Computed values

Task: estimate the r2SCAN+rVV10 result for PbCdSe2 (P3m1, #156).
Answer: calculated lowest direct bandgap 1.513 eV

Task: estimate the PET-MAD-S 1.6 (machine-learned potential) result for La6As2SbBi3 (C2/m) (at 1.5 GPa) (remark: without LO-TO splitting).
Answer: maximum zone-center phonon frequency (no LO-TO splitting) 146 cm-1

Q: What does PBEsol give for RbScCdBr6 (P312)?
A: The lowest Γ-point phonon frequency excluding acoustic modes (imaginary reported as negative) is 30.64 cm-1, the average high-frequency dielectric constant is 3.351, the long-wavelength index of refraction (isotropic average) is 1.831 and the linear birefringence (e-ray index minus o-ray index) is -0.196.

Q: What does LAK give for Cs4BeSb2 (R-3m, #166)?
A: The orientationally averaged effective hole mass (harmonic average) is 1.337 m_e.

Task: estimate the PET-OMat-S (machine-learned potential) result for Mg3CuAl3Si2 (P-62m, #189) (remark: without LO-TO splitting).
Answer: maximum zone-center phonon frequency (no LO-TO splitting) 335 cm-1

Q: What does HSE06 give for MnAl4 (Im-3m, #229) (lattice parameters set to MnGa4 values)?
A: The magnetization M is 0.00 μ_B/atom.

Task: estimate the DD-PBE0 result for SrBeSbH (P3m1) (+3% uniaxial strain along [0001]).
Answer: calculated lowest direct bandgap 2.743 eV

Task: estimate the HSE06 result for V2NbSi2 (P4/mbm, #127).
Answer: calculated band gap E_g 0.00 eV

Q: What does HSE06@PBE give for SrZn2P2 (P-3m1)?
A: The calculated lowest direct bandgap is 1.782 eV.
Experimentally, it has a smallest direct gap of 1.89 eV (powder, diffuse reflectance).

Task: estimate the r2SCAN+D3(BJ)-ATM result for Ca2NI (P63/mmc, #194) (+3% equibiaxial strain in (10-10), other strain components zero).
Answer: strain energy 15.89 meV/atom and average in-plane normal stress (+ tensile, − compressive) 3.516 GPa

Task: estimate the r²SCAN result for Ca4GeP (P4/mmm, #123).
Answer: (ρλ)_c 26.51 10⁻¹⁶ Ω m²

Task: estimate the HSE06 result for Sr2InTaO6 (C2/m, #12).
Answer: calculated band gap E_g 5.77 eV
In experiments on Sr2InTaO6 (P21/c), the band gap is 3.84 eV (powder, diffuse reflectance).

Task: estimate the PBEsol result for ZrTiPd (P4/nmm, #129) (under biaxial strain of -0.8% in the (001) plane) (remark: without LO-TO splitting).
Answer: maximum zone-center phonon frequency (no LO-TO splitting) 296 cm-1

Q: What does v2-sregTM give for RbK2Nb3O9 (P3m1, #156)?
A: The calculated band gap E_g is 2.54 eV.

Q: What does PBEsol give for Hf4PdIn (P2/m, #10)?
A: The theoretical density is 12.84 g/cc, the mean nearest-neighbour distance is 2.990 Å and the Hf–neighbour distance averaged over the 14 closest atoms is 3.208 Å.

Task: estimate the PET-OMat-S+D3(BJ) (machine-learned potential) result for GaY4N5 (Imm2, #44).
Answer: V/N 16.6 Å^3/atom

Q: What does optB88-vdW give for Ba2SrZn (P4/mmm)?
A: The in-plane ρ_0 × λ (⊥ c) is 22.79 10⁻¹⁶ Ω m² and the (ρλ)_c is 22.52 10⁻¹⁶ Ω m².

Task: estimate the PBEsol result for HfMn3CuZn (R3m, #160).
Answer: electronic density of states near the Fermi level (within about 0.4 eV) 0.977 states/eV per atom, G_VRH 82.34 GPa, E_Hill 217.2 GPa, highest phonon frequency at q = 0 for the cell used in the calculation 353.3 cm-1, excess enthalpy over a mechanical mixture of F-43m HfCu4Zn and F-43m HfMn4Zn 73.40 meV/atom and Poisson's ratio (Voigt–Reuss–Hill average) 0.319

Task: estimate the PBEsol result for Sc2Pd4ZnGa (P4/mmm, #123).
Answer: lowest Γ-point phonon frequency excluding acoustic modes (imaginary reported as negative) 72.13 cm-1

Q: What does LDA give for Mg3ZnO4 (P3m1) (-0.75% biaxial strain in the (0001) plane)?
A: The calculated band gap E_g is 2.30 eV.

Task: estimate the HSE06 result for Sr2Rh (Fm-3m, #225) (remark: doubtful: it includes the strain energy of another functional's geometry).
Answer: E_f -0.14 eV per atom

Q: What does r²SCAN give for TaCu3Al2 (P4/mmm, #123)?
A: The (ρλ)_c is 23.58 10⁻¹⁶ Ω m².

Task: estimate the HSEsol result for RuAg (Pmma).
Answer: electronic density of states near the Fermi level (within about 0.2 eV) 0.453 states/eV per atom and average band velocity magnitude at E_F 5.392 10⁵ m/s

Q: What does r²SCAN give for MgCdS2 (R3m, #160) (+1.5% equibiaxial strain in (0001), other strain components zero)?
A: The mean nearest-neighbour distance is 2.494 Å, the shortest center-to-vertex distance in the Mg coordination polyhedron is 2.460 Å and the maximum first-shell bond length around magnesium is 2.499 Å.